DFT results

* W₂CrSe₄Te₂ [P3m1], at 4 gigapascals: GW (G0W0@r2SCAN) calculated electronic band gap 0.74 eV
* Ba8LaYS10 [P4]: MACE-MPA-0 (machine-learned potential) incompressibility 41 GPa
* VNiGe [P4/nmm]: MACE-MPA-0 (machine-learned potential) atomic volume 12.9 Å^3/atom
* MgAu₅Zn₂ [I4/mmm]: vdW-DF3-opt2 calculated electronic band gap 0.00 eV
* PbAu₂SiSe₄ [I222]: optB88-vdW (remark: doubtful: it relaxed to a cell whose proportions differ from the given one's by over 8%) calculated electronic band gap 1.06 eV
* cubic Y₂O₃ [Ia3̄]: DFT (r2SCAN) atomic volume 14.9 Å^3/atom; vs measured: volume 15.07 Å³/atom (298 K, diffraction)
* MoPdSi [Pnma]: DFT-LDA (remark: doubtful: it includes the strain energy of another functional's geometry) enthalpy of formation -0.44 eV per atom
* MgHgCdS₃ [P3m1], cell parameters taken from MgHgZnS₃: DFT (PBEsol) calculated electronic band gap 0.84 eV
* Cs2NaYbCl6 [Fm-3m], -1.2% biaxial strain in the (001) plane: rSCAN (remark: doubtful) m_h* (harmonic average over directions) 1.780 m_e
* 1T-ZrTe₂ [P3̄m1], uniaxially strained by -2% along [112̄0]: v2-sregTM density of states within about 0.2 eV of the Fermi energy 0.289 states/eV per atom, average Fermi velocity 4.310 10⁵ m/s
* LaNi₂TaO₆ [R3]: DFT (r2SCAN) calculated smallest direct gap 2.551 eV
* CdBi₂S₄ [R3̄m], uniaxially strained by +0.75% along [11̄00]: r2SCAN+D3(BJ) electron band mass 0.24 m_e
* anatase TiO2 [I41/amd], -2% biaxial strain in the (001) plane: GW (G0W0@PBE) calculated smallest direct gap 4.149 eV; vs measured: unstrained TiO2 (anatase, I41/amd): smallest direct gap 3.5 eV
* K₂NaLaF₆ [I4/m]: hybrid DFT (HSE06) calculated electronic band gap 8.19 eV
* Sc₄PSeS₂ [P2/m]: DFT (r2SCAN) lattice parameter a 6.481 Å, length of lattice vector b 3.743 Å, lattice parameter c 6.551 Å, volumetric mass density 3.920 g cm⁻³, ⟨d_NN⟩ 2.617 Å
* MgLa₂FeO₆ [R3̄]: BEEF-vdW (remark: doubtful: so small a gap may close between the k-points) calculated electronic band gap 0.09 eV
* In₃AlNP₃ [Amm2]: r2SCAN+rVV10 (remark: doubtful: it includes the strain energy of another functional's geometry) enthalpy of formation -0.24 eV per atom
* Mn₅In [Cmmm], uniaxially strained by -2% along [010]: DFT (r2SCAN) (remark: doubtful: it relaxed to a cell whose proportions differ from the given one's by over 8%) magnetic moment per atom 3.10 μ_B/atom
* PrAgAl₃ [I4mm]: PET-OMat-S (machine-learned potential) atomic volume 20.8 Å^3/atom
* In₃GaTe₄ [P3m1]: PET-OMat-S+D3(BJ) (machine-learned potential) incompressibility 25 GPa
* C₇H₈As₂O₂ [Cc]: r2SCAN+rVV10 electron band mass 0.76 m_e
* Mg2Cd2HgTe5 [Cm], +1% biaxial strain in the (001) plane: hybrid DFT (HSE06) calculated electronic band gap 1.71 eV
* BaHfP₂ [R3̄m]: DFT (r2SCAN) elastic constant C33 157.3 GPa, elastic constant C44 61.44 GPa, Poisson's ratio (Hill) 0.239, longitudinal acoustic velocity (polycrystalline average) 4.713 km s⁻¹, polycrystalline transverse sound velocity 2.761 km s⁻¹, Debye temperature Θ_D from the average sound velocity 313.5 K
* TiNi₂Pd₂Cu₃ [P4mm]: PET-OMat-S (machine-learned potential) enthalpy of formation -0.27 eV per atom